DFT results

When Al6As5Sb (space group P3m1) (+1.5% biaxial strain in the (0001) plane) is calculated with PBE0-1/3, the theoretical energy band gap is 2.45 eV.
When KRbSnZn (space group P21/m) (+2.4% biaxial strain in the (001) plane) is calculated with DD-r2SCANH (remark: doubtful: the k-points may have missed a band edge, or a crossing of bands), the theoretical energy band gap is 0.96 eV.
We ran DFT-r2SCAN on RhAsTe (space group Pmn21) and found that its theoretical energy band gap is 0.00 eV.
When Ga2NP (space group R3m) is calculated with DFT-HSE06, the theoretical energy band gap is 0.00 eV.
When Al7As3NP3 (space group R3m) is calculated with LAK, the theoretical energy band gap is 0.87 eV.
When LiRbS (space group P-6m2) is calculated with AM05, the theoretical energy band gap is 2.38 eV.
When ordered GaP0.25As0.75 (space group Pm) (on the lattice of Al4PAs3) is calculated with r2SCAN0, the theoretical energy band gap is 2.38 eV. In the lab, GaP0.25As0.75 (alloy, F-43m) shows a band gap of 1.72 eV (film, photoluminescence).
When M'-LuO4Ta is calculated with DD-RSH-CAM, the theoretical energy band gap is 7.09 eV.
We ran r2SCAN+rVV10 on CNTa4 (space group I-4m2) and found that its theoretical energy band gap is 0.00 eV.
We ran HSEsol on BiLiZr (space group P4/nmm) (on the lattice of ScZrBi) and found that its theoretical energy band gap is 0.00 eV.
When IrPd3 (space group Pm-3m) is calculated with MS2, the theoretical energy band gap is 0.00 eV.
When NbW (space group Pmm2) is calculated with MS-PBEl, the theoretical energy band gap is 0.00 eV.
We ran DFT-HSE06 on AgAl2CuO4 (space group P-6m2) (-0.5% biaxial strain in the (0001) plane) and found that its theoretical energy band gap is 2.47 eV.
When GePbPt10 (space group P-1) is calculated with DFT-r2SCAN, the theoretical energy band gap is 0.00 eV.
When ordered Mg0.375Zn0.625S (space group P3m1) is calculated with PBEsol+D3, the theoretical energy band gap is 2.18 eV.
We ran r2SCAN0 on MgS2 (space group Pa-3) (+2% biaxial strain in the (001) plane, other dimensions held) and found that its theoretical energy band gap is 4.56 eV.
We ran DFT-HSE06 on CuSn2 (space group I4/mcm) and found that its theoretical energy band gap is 0.00 eV.
When Cs2AgCl (space group R3m) is calculated with DFT-HSE06, the theoretical energy band gap is 1.72 eV.
We ran optB88-vdW on Hf3S3Se2Te (space group P3m1) and found that its theoretical energy band gap is 0.00 eV.
We ran TPSSh on Cd2Te3Zn (space group P3m1) and found that its theoretical energy band gap is 1.46 eV.
When Al2PSb (space group P3m1) (+3% biaxial strain in the (0001) plane, other dimensions held) is calculated with SCAN0, the theoretical energy band gap is 1.61 eV.
We ran DFT-r2SCAN on In3Ga5As8 (space group P3m1) and found that its theoretical energy band gap is 0.23 eV.
We ran DFT-PBEsol on HgMn3Te4 (space group P1) (+1.5% uniaxial strain along [010]) and found that its theoretical energy band gap is 0.78 eV.
When ordered Sn0.5Si0.5O2 (space group Cmmm) (-1.5% biaxial strain in the (001) plane) is calculated with QSGW, the theoretical energy band gap is 5.91 eV.
We ran sX-LDA on CGa4N2O (space group I-42m) (on the lattice of Al4CN2O) and found that its theoretical energy band gap is 2.84 eV.
When ilmenite NiO3Ti is calculated with evGW0@r2SCAN (remark: not the ground state), the theoretical energy band gap is 4.13 eV.
When IrNi (space group Pmmn) (on the lattice of IrRh) is calculated with r2SCAN+rVV10, the theoretical energy band gap is 0.00 eV.
When ordered Mg0.75Zn0.25Te (space group P-43m) (+1.5% biaxial strain in the (111) plane) is calculated with DFT-r2SCAN, the theoretical energy band gap is 2.25 eV.
When ordered In0.75Al0.25As0.75Sb0.25 (space group R3m) is calculated with WC, the theoretical energy band gap is 0.00 eV.
When ordered In2S1.5Se0.5Te (space group R3m) (on the lattice of Sb4S3SeTe2) is calculated with HSE06+D3(BJ), the theoretical energy band gap is 0.00 eV.
When AlCa2O6Ta (space group R-3) is calculated with DFT-HSE06, the theoretical energy band gap is 5.74 eV.
When ordered YTe0.5S0.5 (space group P63/mmc) is calculated with DFT-HSE06, the theoretical energy band gap is 0.00 eV.